Computed values

Compound; Space group; Case; Method; Remark; Result; experiment
TlKRb2Cl4; #10; -; DFT (LDA); -; E_form -1.9 eV/atom; -
L12 Pt3In; Pm-3m; -; HISS+SOC; -; cell volume per atom 16 A^3/atom; volume 15.86 Å³/atom (diffraction)
GaCuC4P2N2; #35; -; GAM; -; hole effective mass (harmonic mean over directions) 1.955 m_e; -
Pb2AcAgSe4; #139; -; DFT-PBEsol; -; θ_D from elastic constants 184.6 K; -
Ni3Ta; #221; -; SevenNet-l3i5 (machine-learned potential); without LO-TO splitting; highest Γ-point phonon frequency 259 cm⁻¹; -
chalcopyrite ZnSiAs2; I-42d; at 6 GPa; evGW0@PBEsol; -; calculated smallest valence-to-conduction band gap at the same k-point 1.329 eV; ZnSiAs2 (chalcopyrite, I-42d) at ambient pressure: smallest direct gap 2.13 eV (300 K, A transition, pseudodirect material)
WTi3N2; #74; -; DFT (LDA); -; calculated band gap 0.0 eV; -
LuO3; #63; -; AM05; -; calculated band gap 0.0 eV; -
Sc2MgSi2; P4/mbm; -; DFT (LDA); -; E_form -0.7 eV/atom; -
In4TlBr5; #71; -; DFT-HSE06; doubtful; hole effective mass (harmonic mean over directions) 0.356 m_e; -
SnOs2Ti; #225; -; RPA@r2SCAN; -; E_form -0.3 eV/atom; -
Zn2HgMg2Te5; #160; under +2.25% shear between [0001] and [11-20]; DFT-r2SCAN; without LO-TO splitting; highest Γ-point phonon frequency 283 cm⁻¹; -